First-principles data

rev-vdW-DF2 run on Ge3Si [R-3m], +3% biaxial strain in the (0001) plane finished: energy relative to the unstrained cell = 18.80 meV/atom, mean in-plane stress, positive in tension = 4.029 GPa
PBE run on Cu5Ni4Co [P-6m2], at 10 GPa finished: density of states within about 0.2 eV of the Fermi level = 0.853 states/eV per atom, spin polarisation near the Fermi level = -23.90 %, largest spin moment on one atom = 1.553 μB
LDA run on TiSi7C8 [P3m1] finished: volume = 10.5 Å³/atom
PBEsol run on Ta3NbO10 [Pm], +4.5% biaxial strain in the (100) plane finished: longest distance from Nb to its first shell of neighbours = 2.341 Å, strain normal to the (100) plane = -3.041 %
PBEsol run on CuBaSF [P4/nmm], constrained to the BaCuSeF lattice (remark: doubtful) finished: hole mass (harmonic mean over directions) = 0.953 m_e
PBE run on Sc4In3N7 [C2/m], -1% uniaxial strain along [010] finished: mean electron mass = 0.91 m_e
PBEsol run on TiSrSi2 [Pmc2_1], at 4 GPa finished: longest distance from Si to its first shell of neighbours = 2.607 Å, change in volume = -6.468 %
rSCAN run on ordered SnS1.5Se0.5, two-dimensional crystal finished: calculated smallest direct gap = 1.484 eV
PBE run on Sn3Sr4 [I-43d] finished: density = 4.483 g/cm³, mean distance to the nearest neighbour = 3.417 Å, lattice constant a = 10.15 Å, mean distance from the Sn site to its 8 nearest neighbours = 3.517 Å
PBE run on PdCo7Fe8 [P4/mmm] finished: volume = 11.8 Å³/atom
WC run on orthorhombic NaOH, uniaxial strain ∥ [100]: -1.5% (remark: doubtful) finished: hole mass (harmonic mean over directions) = 2.188 m_e
PBE run on ordered Mg0.5Zn0.5Se0.25Te0.75 [Pmm2], [001], [010] shear strain component = +3.6% finished: lowest optical phonon at the zone centre (negative if imaginary) = 47.74 cm⁻¹
PBE run on rutile SnO2 [P42/mnm], +2% biaxial strain in the (001) plane, other dimensions held finished: mean electron mass = 0.15 m_e; vs experimental value: unstrained SnO2 (P42/mnm): electron mass 0.3 m_e (density-of-states)
r2SCAN run on GaBiO4 [P3121], -3% biaxial strain in the (0001) plane finished: calculated smallest direct gap = 1.253 eV
vdW-DF-C09 run on LiNbO3-type TiNiO3 finished: largest spin moment on one atom = 1.331 μB; vs experimental value: TiNiO3 (ilmenite, R-3): ordered moment 2.25 μB (for Ni)
PBEsol run on BiAlPd2V4 [Cm] finished: density = 9.021 g/cm³, mean distance to the nearest neighbour = 2.492 Å, lattice constant a = 9.053 Å, lattice constant b = 4.456 Å, lattice constant c = 6.352 Å, β of the conventional cell = 110.4 °
PBEsol run on Fe2BiAlO6 [R3] finished: hole mass (harmonic mean over directions) = 1.616 m_e, largest spin moment on one atom = 3.642 μB
LDA run on Ti3WO8 [Cm], under biaxial strain of -0.8% in the (001) plane finished: lattice constant a = 9.697 Å, lattice constant b = 3.870 Å, lattice constant c = 7.520 Å, density = 5.793 g/cm³, mean distance to the nearest neighbour = 1.909 Å, shortest distance from O to its first shell of neighbours = 1.878 Å
LDA run on ZnCaSi2O6 clinopyroxene finished: calculated smallest direct gap = 4.339 eV
PBEsol run on ordered Sn0.375Si0.125Ge0.5 [Cm] finished: volume = 26.6 Å³/atom
PBE run on AgI [F-43m], -3% biaxial strain in the (001) plane finished: volume = 35.8 Å³/atom; vs experimental value: unstrained AgI (F-43m): volume 34.31 Å³/atom (diffraction)
PBE+D3(BJ) run on Pt2SSe3 [P3m1] finished: volume = 19.1 Å³/atom
PBEsol run on ordered Sn0.1Si0.9 [I-4] finished: energy of formation = 0.04 eV/atom
PET-OMAD-S+D3(BJ) (machine-learned potential) run on Sr3P4 [Fdd2] finished: energy of formation = -1.05 eV/atom